ScInTe3 (Cmc21, orthorhombic) by r2SCAN's bands fitted to HSE06's (with spin-orbit coupling) → E_CBM − E_VBM of the bands used (HSE06+SOC) 0.73 eV
(001)-oriented Mn3Co3Ga2 surface (P-4m2, tetragonal) by DFT (r2SCAN) → surface formation energy 1.9 J m-2
Y4SnTe3 (Cmmm, orthorhombic) by r2SCAN+rVV10 → density 6.04 g/cm³, energy relative to competing phases 4 meV per atom, cohesive energy 4.99 eV atom⁻¹, electronic density of states at the Fermi level N(E_F) 0.36 per eV per atom
YMn3Al4O12 (Im-3, cubic) by PBEsol+DMFT at 600 K with no U on the anions → optical absorption edge of the insulator at α = 5 μm⁻¹ from dynamical mean-field theory 3.5 eV, DMFT-calculated linear absorption coefficient for 633 nm light 0.0 per μm, DMFT-calculated reflectivity R at λ = 633 nm 15 %, paramagnetic-phase gap from DMFT optics 2.5 eV, fraction of incident solar energy absorbed by the 200 nm insulating layer in DMFT 6 %
Ag6ScF12 (R-3, rhombohedral) by DFT (r2SCAN) → mean atomic volume 15 Å³/atom
Y2WO6 (P2/c, monoclinic) by strained cells' levels (r2SCAN, without spin-orbit coupling) → electron deformation potential 0.5 eV
(100)-oriented BaRhSn surface (P21/c, monoclinic) by DFT (r2SCAN) → work function 2.5 eV
SnF2 (P41212, tetragonal) by hybrid DFT (HSE06) → net spin moment 0.0 μB/atom
LaZnGa3 (I4mm, tetragonal), spin-orbit: if heavy by linear response in r2SCAN → λ_e-ph 0.33
Sr2Rh2Al (C2/c, monoclinic) by DFT (r2SCAN) → shear modulus μ 27 GPa, Young's modulus of elasticity 72 GPa
BaB2Se6 (Cmce, orthorhombic) by r2SCAN+rVV10 → mean atomic volume 25 Å³/atom; vs measured: volume = 24.85 Å³/atom (diffraction)
Cs2P2S6 (Immm, orthorhombic) by DFT (r2SCAN) → computed E_g 2.2 eV
Ca2Au6Ge3 (R-3c, rhombohedral) by DFT (r2SCAN) → ΔH_f -0.4 eV atom⁻¹
olivine-type CaMgGeO4, temperature: 300, mass of: Mg, mass: 40.1 by Boltzmann equation in r2SCAN, with Mg's mass set to 40.1 → coherence fraction κ_C/(κ_P + κ_C) at room temperature from r2SCAN BTE calculations with one element's mass modified 5.77 %, four-phonon contribution to the total scattering rate of heat-carrying phonons at room temperature with one element's mass modified (BTE, r2SCAN) 3.4 %, phonon mean free path at 50% cumulative lattice thermal conductivity at room temperature (BTE, r2SCAN, one element's mass changed) 44.0 nm, κ_ph,a (300 K, r2SCAN BTE, modified mass for one atomic species) 4.79 W m⁻¹ K⁻¹, κ_l,b (300 K, BTE, r2SCAN, mass substitution on one element) 7.07 W m⁻¹ K⁻¹, r²SCAN Boltzmann transport lattice thermal conductivity κ_lat along c at room temperature with an artificial mass for one element 8.00 W m⁻¹ K⁻¹
Pb2O3 (P21/c, monoclinic) by DFT (r2SCAN) → density 9.82 g/cm³, energy relative to competing phases 9 meV per atom, cohesive energy 3.93 eV atom⁻¹; vs measured: density = 10.05 g/cm³ (298 K)
Cu2ZnSiTeSe3 (Cm) by strained cells' levels (r2SCAN, without spin-orbit coupling) → electron deformation potential 5.6 eV
La6CoTl2 (Amm2, orthorhombic) by r2SCAN+rVV10 → net spin moment 0.0 μB/atom
La3In5O12 (Ia-3d, cubic) by DFT (r2SCAN) → shear modulus μ 53 GPa, Young's modulus of elasticity 141 GPa
Ag2CdSiTe4 (I-4, tetragonal), temperature: 300 by DFT (r2SCAN) → highest principal lattice thermal conductivity (LTC) at room temperature from an r2SCAN phonon BTE calculation 1.02 W m⁻¹ K⁻¹, direction-averaged phonon thermal conductivity of the isotopically pure crystal at room temperature from the Boltzmann transport equation with r2SCAN 1.03 W m⁻¹ K⁻¹, four-phonon contribution to the total scattering rate of heat-carrying phonons at room temperature (BTE, r2SCAN) 27.5 %, phonon mean-free-path at a normalised accumulated thermal conductivity of 0.5 at room temperature (Peierls–Boltzmann equation, r²SCAN) 56.4 nm, BTE-calculated LTC along the a axis at room temperature using r2SCAN 1.02 W m⁻¹ K⁻¹, phonon thermal conductivity along b at room temperature from r²SCAN Boltzmann transport calculations 1.02 W m⁻¹ K⁻¹
TaMn2Pd9 (P4/mmm, tetragonal) by DFT (r2SCAN) (remark: the magnetic order is undecided) → maximum local magnetic moment 4.21 μ_B, magnetization 0.00 T, spin polarization ratio at the Fermi energy (absolute value) 0.00 %, ferromagnetic stabilization energy relative to the lowest competing magnetic order -3 meV per magnetic atom
Ag2NiMnO4 (P2/m) by r2SCAN+U, with PBEsol+U's ε∞ → total (electronic + ionic) dielectric constant 14
Pd5ZnP (P4/mmm), (001) surface by DFT (r2SCAN) → surface formation energy 1.4 J m-2
Ti2InC MAX phase by linear response in PBEsol → λ_e-ph 0.125
YMnGe (Pnma, orthorhombic) by r2SCAN+rVV10 → ħω_p,a 0.91 eV, plasma frequency along the b axis 1.46 eV, plasma frequency along the c axis 1.09 eV, maximum plasma frequency over all directions 1.46 eV, ω_p↑² − ω_p↓² (↑ majority spin, ↓ minority spin) 0 eV²
CuCd2GaTe4 (I-42m) by DFT (r2SCAN) → density 5.79 g/cm³, energy relative to competing phases 25 meV per atom, cohesive energy 2.68 eV atom⁻¹
ThGeO4 (I41/amd, tetragonal) by DFT (r2SCAN) → BTE-calculated LTC along the a axis at room temperature using r2SCAN 10.68 W m⁻¹ K⁻¹, phonon thermal conductivity along b at room temperature from r²SCAN Boltzmann transport calculations 10.68 W m⁻¹ K⁻¹, lattice thermal conductivity along the c axis at room temperature (BTE, r2SCAN) 12.19 W m⁻¹ K⁻¹, phonon mean-free-path at a normalised accumulated thermal conductivity of 0.5 at room temperature (Peierls–Boltzmann equation, r²SCAN) 56.6 nm, direction-averaged phonon thermal conductivity of the isotopically pure crystal at room temperature from the Boltzmann transport equation with r2SCAN 11.22 W m⁻¹ K⁻¹, four-phonon contribution to the total scattering rate of heat-carrying phonons at room temperature (BTE, r2SCAN) 4.0 %
Al2Ge2O7 (C2/c, monoclinic), temperature: 300 by hybrid DFT (HSE06) → κ_L along c at room temperature (HSE06, phonon BTE) 12.38 W m⁻¹ K⁻¹
Ca3Zn3Ga2 (Cmcm) by DFT (r2SCAN) → ΔH_f -0.4 eV atom⁻¹
behierite (TaBO4), temperature: 300, mass of: Ta, mass: 45.0 by Boltzmann equation in the hybrid HSE06, with Ta's mass set to 45 → orientationally averaged κ_ph at room temperature from the BTE with HSE06 force constants and an artificial mass for one element 61.48 W m⁻¹ K⁻¹, phonon thermal conductivity κ_ph in the best heat-conducting direction at room temperature from HSE06 Boltzmann transport, with the mass of one atomic species altered 77.56 W m⁻¹ K⁻¹, lattice thermal conductivity along the least conductive direction at room temperature (BTE, HSE06, atomic mass of one element changed) 53.44 W m⁻¹ K⁻¹, ratio of maximum to minimum directional lattice thermal conductivity at room temperature from the Boltzmann transport equation with HSE06 and a modified atomic mass for one element 1.45, average isotopically pure lattice thermal conductivity at room temperature (BTE, HSE06, atomic mass of one element changed) 61.90 W m⁻¹ K⁻¹, average phonon linewidth-to-frequency ratio at room temperature from the HSE06 Boltzmann transport equation with the mass of one element altered 0.49 %
BeZnSn2As4 (I-42m, tetragonal) by r2SCAN+rVV10 → highest principal lattice thermal conductivity (LTC) at room temperature from an r2SCAN phonon BTE calculation 21.88 W m⁻¹ K⁻¹, Δκ_L/κ_L from natural to isotopically pure composition (r2SCAN+vdW, 300 K) 5.4 %
BeCdPb2As4 (I-42m, tetragonal) by r2SCAN+rVV10 → mean atomic volume 26 Å³/atom
ordered HgSe0.25S0.75 (P-43m, cubic) by DFT (r2SCAN) → ΔH_f -0.2 eV atom⁻¹